Computed values

crystal	space group	case	theory	remark	result	experimental value
tetradymite-type Bi₂Te₂Se	R3̄m, no. 166	temperature: 600, carriers: holes, doping: 19	r2SCAN	-	Fröhlich scattering rate for holes in the pristine material at 600 K 148.2 per ps; hole deformation potential 4.5 eV; ε_inf specified in the AMSET settings 19.0	-
beta-V2O5	P21/m	(001) surface	r2SCAN+rVV10	-	ionization potential 9.09 eV	-
CaTi₂N₃	P3̄m1, no. 164	-	r2SCAN	-	heat of formation -1.73 eV per atom	-
Li₂VOF₄	Cmcm, no. 63	-	r2SCAN+U	-	heat of formation -3.01 eV per atom	-
stannite Cu₂CdGeTe₄	-	-	r2SCAN+rVV10	-	crystal density 6.06 g/cm3; decomposition energy ΔEd (compound minus competing phases) 13 meV/atom; cohesive energy (E_coh) 3.16 eV per atom	density = 6.12 g/cm³ (stannite, 300 K, X-ray)
LiCrGeO₄	P4₁22, no. 91	-	HSE06	-	computed VBM–CBM gap 5.21 eV	-
CeSi (cerium monosilicide)	Pnma, no. 62	-	r2SCAN	the magnetic order is undecided	maximum local magnetic moment 1.09 μ_B; net magnetization 0.35 T; magnitude of the spin polarisation P at the Fermi energy 16 %; energetic preference for ferromagnetism over the lowest-lying alternative ordering -2 meV per magnetic atom	saturation moment per atom = 0.875 μB (orthorhombic FeB-type, single crystal)
Ca3Sn2O7	Cmc21	-	r2SCAN	-	shear modulus μ 71 GPa; E 183 GPa	-
Ba2WO5	Pnma	-	AMSET without the carriers' screening of phonons (r2SCAN's bands fitted to HSE06's, with spin-orbit coupling)	-	fraction of electron scattering due to polar phonons in the pure crystal at 900 K 99 %; thermoelectric power factor (PF) anisotropy ratio, best/worst axis, with electron doping optimised for the best axis (AMSET, T = 900 K) 147.0; (S²σ)_max along the best-performing axis (n-type, T = 900 K, AMSET) 5.2 μW/(cm K²); n-type electrical conductivity from AMSET at a carrier density of 10¹⁹ cm⁻³ and T = 900 K 1 S/cm; μe (n = 10¹⁹ cm⁻³, 900 K, AMSET) 1 cm²/(V s)	-
Ti₂SiN	P6₃/mmc, no. 194	-	r2SCAN	-	electrical resistivity of a square nanowire 8 nm wide at 300 K (r2SCAN, with any SOC correction) 17.5 μΩ-cm; electron Drude lifetime τD at T = 300 K from r2SCAN, with spin–orbit correction if any 15.4 fs; ρph(77 K) from Ziman's formula (r2SCAN, with any SOC correction) 1.14 μΩ-cm; Drude plasma frequency from r2SCAN, SOC-corrected where applicable 4.94 eV; temperature coefficient of the phonon-limited resistivity at 300 K 0.434 % per K; r2SCAN electrical resistivity anisotropy ratio (max/min, including any SOC correction) 4.53	-
coesite (silica)	-	-	PBEsol, Reuss's bound at 300 K	-	BR (300 K, PBEsol) 92.1 GPa	bulk modulus = 96 GPa (coesite, 300 K)
CaTi2O5	Pmmn	-	r2SCAN	-	lattice contribution to the thermal conductivity at 300 K, maximized over direction (Boltzmann equation, r2SCAN functional) 8.70 W/mK	-
Er2Be2SiO7	P-421m	-	r2SCANh	4f levels left out	computed VBM–CBM gap 6.74 eV	-
(112̄0) LiSc₃Rh₄ surface	R3̄m, no. 166	-	r2SCAN	-	surface energy γ 1.76 J/m2	-
AlMoO4	Cmmm	-	r2SCAN+U	-	maximum local magnetic moment 0.52 μ_B; net magnetization 0.00 T; energetic preference for ferromagnetism over the lowest-lying alternative ordering -46 meV per magnetic atom	-
Cd₄OS₃	P4̄3m, no. 215	-	HSE06	-	κph at 300 K along the most thermally conductive direction, from the BTE at the HSE06 level 8.14 W/mK	-